HfTi₂V₂N₅ [Immm, No. 71] was studied in DFT-PBEsol, where its lattice constant a equals 2.985 Å, its lattice constant b equals 4.232 Å, its lattice constant c equals 14.97 Å, its density equals 7.838 g/cm³, its mean distance to the nearest neighbour equals 2.073 Å and its shortest distance between two atoms equals 2.045 Å.

Within DFT-PBE, O replacing N (ON) (next to 2 Hf and 4 Zr) in HfZrN₂ [C2/m, No. 12] (doped with 25% oxygen) is found to have a lattice constant a of 10.72 Å, a lattice constant b of 3.218 Å, a lattice constant c of 5.642 Å, a mean distance from the doped site to its 6 nearest neighbours of 2.357 Å and a change in volume per atom of 0.395 %.

Within DFT-PBEsol, Sn replacing As (SnAs) in CaMg₂As₂ [P3̄m1, No. 164] (1 out of 12) is found to have a lattice constant a of 4.366 Å, a lattice constant c of 7.079 Å, a mean distance from the doped site to its 7 nearest neighbours of 2.928 Å and a change in volume per atom of 1.859 %.

Bi replacing Te (BiTe) in SnPbTe₂ [R3̄m, No. 166] (1 out of 14) was studied in DFT-PBEsol, where its lattice constant a equals 4.493 Å, its lattice constant c equals 22.06 Å, its mean distance from the doped site to its 6 nearest neighbours equals 3.148 Å and its change in volume per atom equals -0.370 %.

Within rVV10, alpha-germanium monoselenide is found to have a lattice constant a of 11.26 Å, a lattice constant b of 3.946 Å, a lattice constant c of 4.508 Å, a density of 5.025 g/cm³, a mean distance to the nearest neighbour of 2.617 Å and a mean spacing of the layers of 5.632 Å. When it is measured, a = 10.82, c = 4.403 Å (orthorhombic black-phosphorus-like, Pnma setting, X-ray diffraction, on the paper's own axes) and the density is 5.6 g/cm³.

Within DFT (r2SCAN), SnWO₅ [Cm, No. 8] is found to have a lattice constant a of 12.54 Å, a lattice constant b of 7.160 Å and a lattice constant c of 7.138 Å.

Within DFT-PBEsol, Fe4SbAs [P4mm] is found to have a lattice constant a of 3.730 Å, a lattice constant c of 5.865 Å, a density of 8.551 g/cm³, a mean distance to the nearest neighbour of 2.451 Å and a mean distance from Sb to its 9 nearest neighbours of 2.599 Å.

GeSi₂N₄ [R3m, No. 160] was studied in DFT (LDA), where its lattice constant a equals 5.543 Å and its lattice constant c equals 13.65 Å.